Computed values

r2SCAN gives RuRhCdSn (space group F4̄3m) (in the RuRhZnSn lattice) (remark: without LO-TO splitting) a top zone-centre optical mode of 235 cm^-1.

MACE-MPA-0 (machine-learned potential) predicts that PdPtNi₂GeSi (space group P4mm) (uniaxially strained by -2.4% along [110], zero transverse strain) (remark: without LO-TO splitting) has a top zone-centre optical mode of 404 cm^-1.

r2SCAN predicts that In₃Al₄P₄As₃ (space group R3m) (at p = 1 GPa) (remark: without LO-TO splitting) has a top zone-centre optical mode of 460 cm^-1.

r2SCAN gives Cu3N (space group Pm-3m) (+2.4% biaxial strain in the (110) plane, other dimensions held) (remark: without LO-TO splitting) a top zone-centre optical mode of 632 cm^-1. Experiment gives Cu3N (cubic anti-ReO3, Pm-3m) a highest zone-centre phonon of 629.1 cm⁻¹ (film, FTIR reflectivity and transmissivity).

r2SCAN gives Al5PBi2Sb2 (space group R3m) (+1.6% biaxial strain in the (0001) plane) (remark: without LO-TO splitting) a top zone-centre optical mode of 416 cm^-1.

PBEsol gives Cd₂Zn₂S₃Te (space group R3m) (-1% (0001) biaxial strain) (remark: without LO-TO splitting) a top zone-centre optical mode of 328 cm^-1.

rigid-ion Morse (force field) predicts that Sr₂ZrTiO₆ (space group C2/m) (remark: without LO-TO splitting) has a top zone-centre optical mode of 914 cm^-1.

PET-OMAD-S (machine-learned potential) gives Sn4SiGe5 (space group R3m) (at 2 GPa) (remark: without LO-TO splitting) a top zone-centre optical mode of 372 cm^-1.

r2SCAN gives BiAlPAs (space group P4̄m2) (remark: without LO-TO splitting) a top zone-centre optical mode of 367 cm^-1.

GFN1-xTB (tight binding) gives Ga₄NP₃ (space group Pmm2) (remark: without LO-TO splitting) a top zone-centre optical mode of 380 cm^-1.

rev-vdW-DF2 predicts that AuPS2 (space group Pm) (-1% biaxial strain in the (100) plane) (remark: without LO-TO splitting) has a top zone-centre optical mode of 567 cm^-1.

PBEsol predicts that Rb2PtS2 (space group Immm) (remark: without LO-TO splitting) has a top zone-centre optical mode of 349 cm^-1.